Simulation summary

TiCoNi2 in P4/mmm / r²SCAN+SOC / net spin moment 0.20 μB per atom
tetragonal SnSi5C6 in P-4m2, no. 115 / DFT-LDA (remark: doubtful) / orientationally averaged effective hole mass (harmonic average) 0.621 m_0
double perovskite Sr2CoNbO6 in Fm-3m, no. 225 / mBJ / calculated band gap 3.11 eV
rhombohedral Au4B in R-3m, no. 166, (0001) plane strained biaxially by -0.8% / r²SCAN / DOS within ~0.2 eV of E_F 0.326 states/eV per atom / strain-induced change in total energy 0.858 meV/atom / average in-plane stress (tensile positive) -0.903 GPa
Ir2AgRu4 in Imm2, at 4 GPa / PET-OMAD-S (machine-learned potential) / mean atomic volume 13.8 Å^3/atom
trigonal Pt6FeIr in P-3m1, no. 164 / r²SCAN / density 19.66 g/cm3 / mean NN distance 2.722 Å / a 5.502 Å / cell length c 9.140 Å / avg. NN distance at the Pt site (12 neighbors) 2.769 Å
trigonal Ta2HfS2Se4 in P3m1, no. 156 / OFR2 / R at 589 nm 24.74 % / refractive index at 589 nm 2.892 / 589 nm extinction coefficient 0.471 / refractive index at 193 nm 2.100 / 193 nm extinction coefficient 1.985
monoclinic SeTe in C2/m, no. 12, (001) plane strained biaxially by +1% / MN12-SX / calculated band gap 0.00 eV; vs lab value: unstrained Se0.5Te0.5 (alloy, P3121): optical gap 0.75 eV (approximate, nominal composition, optical absorption)
tetragonal CaPbMo2O8 in I-4, no. 82 / SCAN / orientationally averaged effective hole mass (harmonic average) 1.896 m_0 / median of the energy distribution of optical transitions 7.255 eV
HfSn2GeO8 in Cmmm / r²SCAN / E_form -2.34 eV/atom
Ru3CoCu6Al2 in Cm, +1.5% uniaxial strain along [010] / HSE / calculated band gap 0.00 eV
rhombohedral tricobalt carbide in R-3c, no. 167 / PET-OMat-S (machine-learned potential) / C44 83.85 GPa / VRH Poisson's ratio 0.336 / longitudinal sound velocity v_l (polycrystalline) 6.254 km/s / S-wave velocity of the polycrystalline material 3.110 km/s / Debye temperature derived from elastic moduli 488.3 K
tetragonal Ti2AuNiCu2In2 in P-4m2, no. 115, cell parameters taken from Zr2AuNiCu2In2 / HSE12s+SOC / calculated band gap 0.00 eV
Ga2AlB2N5 in R3m, at 3 GPa / HSE / calculated band gap 4.02 eV
tetragonal SRO in I4/mcm, no. 140, (100) plane strained biaxially by -1.2% / vdW-DF-C09 / calculated band gap 0.00 eV; vs lab value: unstrained SrRuO3 (phase not stated): band gap 0 eV (metallic, no gap)
orthorhombic ordered PtGe0.5Sn0.5 in Pmmn, no. 59 / OFR2 / DOS within ~0.4 eV of E_F 0.402 states/eV per atom
monoclinic SrMgO4 in C2, no. 5, (100) plane strained biaxially by +1% / WC / calculated band gap 2.71 eV
tetragonal CuYS2 in P-4m2, no. 115 / GGA-PBEsol / mean atomic volume 22.4 Å^3/atom; vs lab value: CuYS2 (Pnma): volume 21.06 Å³/atom (diffraction)
orthorhombic MgAl2Se4 in Ima2, no. 46, chemically ordered, C2 / r²SCAN / E_form -1.12 eV/atom
trigonal Cr4Zn2CN in P-3m1, no. 164 / GGA-PBEsol (remark: without LO-TO splitting) / highest Γ-point phonon frequency 727 cm⁻¹
orthorhombic Pb3Si6C in Imm2, no. 44 / TASK / DOS within ~0.2 eV of E_F 0.141 states/eV per atom
beta-lead monoxide, at a pressure of 2 GPa / DFT-LDA / electron effective mass 0.28 m_0
rhombohedral ordered In1.5Al0.5O3 in R3, no. 146, at a pressure of 9 GPa / GGA-PBEsol (remark: doubtful) / orientationally averaged effective hole mass (harmonic average) 2.406 m_0
cubic TaFeCo4 in F-43m, no. 216 / HSE / DOS within ~0.2 eV of E_F 0.323 states/eV per atom / spin polarisation in the vicinity of the Fermi level 0.23 % / maximum local spin moment 3.265 μB
tetragonal Hf3Mn2Ag in P4/mmm, no. 123 / HSEsol (remark: without LO-TO splitting) / highest Γ-point phonon frequency 279 cm⁻¹
trigonal Mn6C in P-31m, no. 162 / GGA-PBEsol / E_form -0.06 eV/atom
trigonal zinc sulphide in P3m1, no. 156 / r²SCAN / electron effective mass 0.20 m_0; vs lab value: ZnS (hexagonal (C6v)): electron mass 0.28 m_e (single crystal)
monoclinic AuAg2Te2 in C2/m, no. 12, (010) plane strained biaxially by -2.4% / GGA-PBEsol / a 11.39 Å / unit-cell edge length b 5.054 Å / cell length c 8.968 Å / density 9.870 g/cm3 / mean NN distance 2.733 Å / d_min(Au–first shell) 2.679 Å
tetragonal SrAs4O6Br2 in I4/mmm, no. 139 / rVV10 / E_form -1.29 eV/atom
LiTaO3 in R-3c, +4.5% shear strain between [0001] and [1-100] / PET-OMAD-S (machine-learned potential) / strain-induced change in total energy 7.365 meV/atom / tangential stress 4.877 GPa
Au2ClF3 in C2 / r²SCAN+D3(BJ) / a 6.089 Å / unit-cell edge length b 6.385 Å / cell length c 5.352 Å / density 7.820 g/cm3 / mean NN distance 2.134 Å / conventional unit-cell parameter β 96.95 deg
BaHfSb2O8 in C2/m, +0.75% biaxial strain in the (001) plane / r²SCAN / electron effective mass 0.48 m_0